First-principles data

SevenNet-0 (machine-learned potential) predicts that Nb₇Cu₆ in R3̄m has an average volume per atom of 15.2 A^3/atom.
PET-OMat-S (machine-learned potential) predicts that Co3In2S2 in R-3m has an average volume per atom of 15.9 A^3/atom. In the lab, it shows a volume of 15.93 Å³/atom (diffraction).
MACE-MPA-0 (machine-learned potential) predicts that gamma′-trinickel aluminide has an average volume per atom of 11.3 A^3/atom.
PBE+D3(BJ) predicts that NbMo₂S₃Se₃ in P3m1 (+1.5% biaxial strain in the (0001) plane) has an average volume per atom of 19.1 A^3/atom.
r2SCAN predicts that Zr₂GeSiTe₈ in Pmmm has an average volume per atom of 31.7 A^3/atom.
PBE gives AgAuTe in Cmcm (-3% uniaxial strain along [001]) an average volume per atom of 25.9 A^3/atom.
PBE predicts that V2CoNiSi8 in R3m has an average volume per atom of 14.1 A^3/atom.
LDA gives HfNb₂TiC₄ in C2/m an average volume per atom of 10.9 A^3/atom.
PBEsol gives K₂NaGaAs₂ in Ibam (-1% biaxial strain in the (001) plane) an average volume per atom of 26.6 A^3/atom. Experiment gives unstrained K2NaGaAs2 (Ibam) a volume of 27.31 Å³/atom (diffraction).
MACE-MPA-0 (machine-learned potential) gives Hf₂TiWO₈ in Pmmm (+0.8% uniaxial strain along [100]) an average volume per atom of 12.3 A^3/atom.
SevenNet-0 (machine-learned potential) predicts that Mg₂ZnO₃ in I4/mmm (-0.8% biaxial strain in the (001) plane) has an average volume per atom of 9.7 A^3/atom.
PBEsol gives Li₂Sr₂CTe in Pmn2₁ (-1.6% uniaxial strain along [100]) an average volume per atom of 21.6 A^3/atom.
PBE predicts that TiW₂NbSi₄ in Pmm2 (+1.6% uniaxial strain along [100]) has an average volume per atom of 15.4 A^3/atom.
revPBE predicts that PtAu in P4/mmm (+0.5% biaxial strain in the (110) plane) has an average volume per atom of 17.1 A^3/atom.
MACE-MPA-0 (machine-learned potential) gives GaAlO₃ in R3c (-0.8% biaxial strain in the (0001) plane) an average volume per atom of 9.2 A^3/atom.
LDA gives LuCoGa₅ in P4/mmm (-1% uniaxial strain along [001]) an average volume per atom of 15.5 A^3/atom.
MACE-MPA-0 (machine-learned potential) predicts that K₂TeBrF₆ in Fm3̄m (at 4 GPa) has an average volume per atom of 20.4 A^3/atom.
r2SCAN gives HgTe (mercuric telluride) in P3₂21 (at 0.5 GPa) an average volume per atom of 31.8 A^3/atom. When HgTe (F-43m) at ambient pressure is measured, the volume is 33.85 Å³/atom (diffraction).
PBE predicts that Lu₂RuCoC₂ in Pmmm has an average volume per atom of 14.8 A^3/atom.
r2SCAN predicts that In₄GaAsSb₄ in R3̄m has an average volume per atom of 26.2 A^3/atom.
LDA gives TiMo in C2/m (+0.75% uniaxial strain along [001]) an average volume per atom of 15.2 A^3/atom.
r2SCAN predicts that YNbCoAu in Amm2 (at 3 GPa) has an average volume per atom of 18.3 A^3/atom.
r2SCAN predicts that ZrHfO4 in P21 has an average volume per atom of 11.6 A^3/atom.
PBEsol+U predicts that HfZrTi₂O₈ in C222 (-1.5% biaxial strain in the (001) plane) has an average volume per atom of 12.6 A^3/atom.
MACE-MPA-0+D3(BJ) (machine-learned potential) gives WMo₃S₅Se₃ in Cm (+0.8% biaxial strain in the (100) plane) an average volume per atom of 18.9 A^3/atom.
PBEsol gives KSrZrNbO₆ in P4/nmm an average volume per atom of 13.5 A^3/atom.
MACE-MPA-0 (machine-learned potential) predicts that TiSiO4 in I41md (-1.5% biaxial strain in the (100) plane) has an average volume per atom of 9.1 A^3/atom.
SevenNet-0 (machine-learned potential) gives RuNiCuAl₃ in Cmcm (remark: doubtful: it relaxed to a cell whose proportions differ from the given one's by over 8%) an average volume per atom of 13.2 A^3/atom.
LDA gives CoNi2Al3 in P4/mmm (remark: doubtful) an average volume per atom of 11.3 A^3/atom.
PBEsol predicts that CoNiB in Ima2 has an average volume per atom of 8.4 A^3/atom.
r2SCAN+D3(BJ) predicts that SnTaS₄ in P3m1 has an average volume per atom of 21.3 A^3/atom.
PET-OMat-S (machine-learned potential) gives Fe₂Co₃Pt₃ in P4mm (-1% uniaxial strain along [100]) an average volume per atom of 13.0 A^3/atom.